As measured, MnTe2 (cubic, Pa-3) has an ordered moment of 5 μB (for Mn, 4.2 K). With rVV10, we obtain for MnTe2 in #164 an electronic density of states near the Fermi level (within about 0.2 eV) of 0.564 states/eV per atom, a mean Fermi velocity ⟨v_F⟩ of 4.390 10⁵ m/s, a DOS spin polarization near E_F of 27.33 %, a maximum local spin moment of 3.244 μ_B, an orbital part of the moment on the most strongly magnetic element of 0.077 μ_B and an isotropic shear modulus μ (Hill approximation) of 14.73 GPa.

With optPBE-vdW, we obtain for the In5PAs4(1 1 0) surface in #139 (slab thickness = 11.2 Å) (remark: doubtful) an electronic density of states near the Fermi level (within about 0.2 eV) of 0.595 states/eV per atom.

With vdW-DF3-opt2, we obtain for the MgPd3Au3(10-10) surface in #176 (slab thickness = 12.8 Å) an electronic density of states near the Fermi level (within about 0.2 eV) of 0.314 states/eV per atom.

Calculations on a sheet of Cr2Te2BrI in Pmm2 (2 layers) with r2SCAN+rVV10 yield an electronic density of states near the Fermi level (within about 0.2 eV) of 0.203 states/eV per atom, a DOS spin polarization near E_F of 68.55 % and a maximum local spin moment of 3.337 μ_B.

Calculations on half-Heusler TmNiSb with DFT-r2SCAN yield an electronic density of states near the Fermi level (within about 0.2 eV) of 2.906 states/eV per atom, a mean Fermi velocity ⟨v_F⟩ of 0.465 10⁵ m/s, a DOS spin polarization near E_F of -93.76 % and a maximum local spin moment of 1.708 μ_B.

With BEEF-vdW, we obtain for PtNi3 in #166 an electronic density of states near the Fermi level (within about 0.2 eV) of 1.567 states/eV per atom, a mean Fermi velocity ⟨v_F⟩ of 2.684 10⁵ m/s, a DOS spin polarization near E_F of -77.65 % and a maximum local spin moment of 0.723 μ_B.

In experiments on CoNi (alloy, Fm-3m), the ordered moment is 1.8 μB (for Co, neutron diffuse scattering). Calculations on CoNi in #187 with DFT (LDA) yield an electronic density of states near the Fermi level (within about 0.2 eV) of 1.058 states/eV per atom, a mean Fermi velocity ⟨v_F⟩ of 3.151 10⁵ m/s, a DOS spin polarization near E_F of -69.90 % and a maximum local spin moment of 1.578 μ_B.

Calculations on KRhF6 in R-3m with TASK yield an electronic density of states near the Fermi level (within about 0.2 eV) of 0.853 states/eV per atom, a DOS spin polarization near E_F of -100 % and a maximum local spin moment of 1.276 μ_B.

With DFT-PBEsol, we obtain for the TaAu5(1 0 0) surface in #12 (slab thickness = 17.9 Å) an electronic density of states near the Fermi level (within about 0.2 eV) of 0.481 states/eV per atom.

Calculations on the V2Pt(1 0 1) surface in #139 (slab thickness = 12.9 Å) with GAM yield an electronic density of states near the Fermi level (within about 0.2 eV) of 1.046 states/eV per atom.

With DFT-PBEsol, we obtain for the (10-10) surface of Nb in P63/mmc (14.1 Å film) an electronic density of states near the Fermi level (within about 0.2 eV) of 1.076 states/eV per atom.

With TM, we obtain for a 2D sheet of ZrTaSnSe6 in #8 (number of layers: 2) an electronic density of states near the Fermi level (within about 0.2 eV) of 0.253 states/eV per atom.